Simulation summary

According to WC, MgZn3S2Se2 [P3m1] (at 8 GPa) has an average electron effective mass of 0.17 m₀.

At the PBEsol level, SnSi2C3 [P3m1] (on the lattice of GeSi2C3) shows an average nearest-neighbor distance of 1.856 Å and a mean distance between the tin site and the 4 closest atoms of 2.032 Å.

At the LDA level, HfPtS4 [P2/m] shows a cell volume per atom of 19.1 Å³/atom.

According to PBEsol, an ultrathin sheet of SnMoS2Se2 has a ΔEf of -0.36 eV/atom.

According to HSE06@PBE, GaAl2B3N6 [Cm] (+1.5% uniaxial strain along [100]) has a calculated direct band gap of 5.517 eV.

According to PBEsol, InScGaAlO6 [R3] (-0.75% uniaxial strain along [0001]) has a lattice parameter along the a axis of 5.137 Å, a unit cell dimension c of 13.85 Å, a calculated density of 5.549 g/cm³, an average nearest-neighbor distance of 1.952 Å, a shortest Ga–neighbor distance in the first coordination shell of 1.953 Å and a longest Ga–X distance (X = first-shell neighbor) of 2.074 Å.

According to LDA, wurtzite cadmium monosulfide [P63mc] (-1% biaxial strain in the (10-10) plane) has an E_strained − E_unstrained of 1.431 meV atom⁻¹ and an avg. in-plane stress (+ = tension) of -0.860 GPa.

According to MACE-MPA-0 (machine-learned potential), PdCo5GeSi5 [Pmm2] has a cell volume per atom of 11.9 Å³/atom.

At the PBE+U level, BaSr2V6O15 [C2] shows a cell volume per atom of 12.6 Å³/atom.

At the MACE-MPA-0 (machine-learned potential) level, Y3Sc2AlN6 [Cm] (+1.6% biaxial strain in the (100) plane) shows an E_strained − E_unstrained of 6.888 meV atom⁻¹ and an avg. in-plane stress (+ = tension) of 4.933 GPa.

At the PBE level, Ga5P3As2 [Imm2] shows an average electron effective mass of 0.08 m₀.

At the PBE level, rock-salt YSe [Fm-3m] (at 1 GPa) shows a density of states N(E) averaged over approximately EF ± 0.2 eV of 0.511 states/eV per atom and an average Fermi velocity of 8.252 10⁵ m/s.

When unstrained Cu2SnS3 (Cc) is measured, the volume is 20.06 Å³/atom (293 K, diffraction). According to PBE, mohite (dicopper tin trisulfide) (-2.4% biaxial strain in the (001) plane) has a cell volume per atom of 20.0 Å³/atom.

At the r2SCAN+rVV10 level, AlBNAs [P3m1] (remark: doubtful) shows a density of states N(E) averaged over approximately EF ± 0.2 eV of 0.159 states/eV per atom.

According to PBEsol, Ba3Mo2O7 [I4/mmm] (-3% biaxial strain in the (110) plane, other dimensions held) has a density of states N(E) averaged over approximately EF ± 0.4 eV of 0.340 states/eV per atom, an E_strained − E_unstrained of 31.73 meV atom⁻¹ and an avg. in-plane stress (+ = tension) of -12.48 GPa.

According to PBEsol, Mg2ZnO3 [C2/m] (C2/m order with 44% unlike pairs) has a cell volume per atom of 9.5 Å³/atom.